Computed values

| compound | symmetry | system | theory | remark | result | experiment |
|---|---|---|---|---|---|---|
| zinc-blende SeZn | - | - | Stillinger-Weber (force field) | - | mean atomic volume 23 Å³/atom | volume = 22.55 Å³/atom (diffraction) |
| AuCu2La | Amm2 | - | r2SCAN+D4 | - | density of states within about 0.2 eV of the Fermi energy 0.475 states/eV per atom | - |
| BaLaRu2O6 | P4/mmm | - | MS-B86bl | doubtful: it includes the strain energy of another functional's geometry | formation energy -1.8 eV per atom | - |
| AgZn5 | Cmmm | biaxial ε_∥ = -1.2%, (001) plane | DFT (PBEsol) | - | mean atomic volume 14 Å³/atom | - |
| Al7AsSb6 | I-4m2 | - | mBEEF | doubtful: it includes the strain energy of another functional's geometry | formation energy -0.3 eV per atom | - |
| Au2PSe | R-3m | - | MS-B86bl | - | density of states within about 0.2 eV of the Fermi energy 0.467 states/eV per atom; mean carrier speed at the Fermi energy 8.169 10⁵ m/s | - |
| AsAuSb | P213 | under 2 GPa | DFT (r2SCAN) | - | density of states within about 0.4 eV of the Fermi energy 0.379 states/eV per atom | - |
| RuBi2 | Fm-3m | - | vdW-DF3-opt1 | - | mean atomic volume 24 Å³/atom | - |
| BaLi2P2Sr | P-3m1 | - | DFT-LDA | - | mean atomic volume 22 Å³/atom | - |
| FePt2Zn | P4/mmm | biaxial ε_∥ = +2.4%, (001) plane | DFT (r2SCAN) | - | net spin moment 0.9 Bohr magnetons per atom | - |
| Li2Ta2Se3S | P3m1 | - | MS-B86bl | - | formation energy -1.0 eV per atom | - |
| TaNb2W4Cr | R-3m | - | DFT-LDA | doubtful: it includes the strain energy of another functional's geometry | formation energy 0.0 eV per atom | - |